Calculated properties

| crystal | space group | system | functional | remark | result | measured |
|---|---|---|---|---|---|---|
| Cs2W2O7 | P-1 | (001) surface | r2SCAN | - | surface energy 0.15 J/m² | - |
| triclinic CaMn3GaAl7Te16 | #1 | - | r2SCAN | - | energy of formation -0.61 eV per atom | - |
| rhombohedral Li2HfN2 | #166 | - | r2SCAN | - | density 7.28 g/cm³; cohesive energy 5.14 eV/atom | - |
| monoclinic Ti2CoSi2 | #12 | - | r2SCAN | - | energy of formation -0.75 eV per atom | - |
| rhombohedral Sc3Zr5Ga2C5Br | #160 | - | r2SCAN | - | energy of formation -0.95 eV per atom | - |
| Li2Mg3ZrO6 | C2/m | - | HSE06 | - | energy of formation -2.79 eV per atom | - |
| orthorhombic GaTi4Ge2SbO16 | #51 | - | HSE06 | - | computed band gap 1.41 eV | - |
| triclinic GdPd15SbSe31 | #1 | - | r2SCAN+rVV10 | - | bulk modulus 44 GPa | - |
| orthorhombic Ba39TcBi16O16 | #42 | - | r2SCAN+rVV10 | - | volume 33.6 Å³ per atom | - |
| tetragonal Sr3BN3 | #123 | - | HSE06 | - | computed least direct gap 1.35 eV; computed band gap with spin-orbit coupling 1.31 eV | - |
| Ca15AgO16 | C2/m | - | r2SCAN0 | - | density 3.69 g/cm³; energy above competing phases 16 meV/atom | - |
| monoclinic GaV3O9 | #15 | - | HSE06 | - | computed band gap 3.95 eV | - |
| tetragonal ordered Cs0.5Li0.5CuTe2 | #121 | - | a learned potential, on a structure that the potential relaxed and DFT didn't | - | volume by a learned potential, on a structure that it relaxed and DFT didn't 32.66 Å³ per atom; formation energy by a learned potential, on a structure that it relaxed and DFT didn't -0.466 eV per atom; energy above rivals by a learned potential, on a structure that it relaxed and DFT didn't 104 meV per atom | - |
| rocksalt PbTe | - | - | r2SCAN+rVV10 | - | density 8.13 g/cm³; energy above competing phases -282 meV/atom; cohesive energy 3.29 eV/atom | density = 8.16 g/cm³ (given as specific gravity), cohesive energy = 465 kJ/mol (heats of formation) |
| triclinic NiMn3O8·4H2O | #2 | - | PBEsol with ACBN0's U's | - | mean U of the most electronegative anion's p shell by ACBN0 6.6 eV | - |
| monoclinic ZnTcO3F3 | #4 | - | r2SCAN+rVV10 | - | net moment 0.00 μB per atom | - |
| hexagonal Nb3V2Ge3C | #193 | - | r2SCAN+rVV10 | - | shear modulus 120 GPa; Young's modulus 293 GPa | - |
| (0 0 1) orthorhombic MoPt surface | #51 | - | r2SCAN | - | work function 5.15 eV | - |
| rhombohedral GeWSiN4 | #160 | - | r2SCAN | - | volume 11.1 Å³ per atom | - |
| rhombohedral HgTiO3 | #148 | V_{O} defect | the study of a defect in HSE06 (on r2SCAN's structures) | - | defect's donor level by HSE06, below the conduction-band bottom 1.01 eV; distance of the anion vacancy's deepest level from a band edge, by HSE06 1.01 eV | - |
| Ti2CuO | P4/nmm | - | r2SCAN | - | energy of formation -1.45 eV per atom | - |
| (1 0 0) orthorhombic Cs2NaAlAs2 surface | #72 | - | r2SCAN+rVV10 | a learned potential puts a cut that couldn't be used 0.08 J/m² lower | semilocal ionisation energy 2.55 eV; semilocal electron affinity 0.80 eV | - |
| (01-12) rhombohedral WO2F2 surface | #161 | - | r2SCAN+rVV10 | - | surface energy 0.57 J/m² | - |
| (0 0 1) tetragonal Fe5Al2Ge surface | #129 | - | r2SCAN | - | work function 4.92 eV | - |
| MnP-type NiSi | Pnma | - | revTPSS | - | computed band gap 0.00 eV | band gap = 0 eV (a metal, no gap) |
| trigonal ZnIn3S4 | #156 | - | r2SCAN+rVV10 | - | volume 25.1 Å³ per atom | - |
| KIn3Ta3WO12 | Cm | - | r2SCAN | - | volume 14.8 Å³ per atom | - |
| triclinic Sr15Co2Sc2Ti6O35 | #2 | - | r2SCAN | - | density 5.07 g/cm³; cohesive energy 5.97 eV/atom | - |
| Rb2NaGaF6 | Fm-3m | - | r2SCAN | - | density 4.27 g/cm³; energy above competing phases -51 meV/atom; cohesive energy 4.16 eV/atom | - |
| rhombohedral NaSnP | #166 | - | r2SCAN+rVV10 | - | volume 23.6 Å³ per atom | - |
| GdAg8In7Te12Se4 | P1 | - | r2SCAN+rVV10 | - | bulk modulus 43 GPa | - |
| tetragonal HfCo2Si2 | #139 | - | r2SCAN | - | root-mean-square Fermi velocity 5.05 10⁵ m/s; plasma frequency along a 3.78 eV; plasma frequency along b 3.78 eV; plasma frequency along c 5.68 eV | - |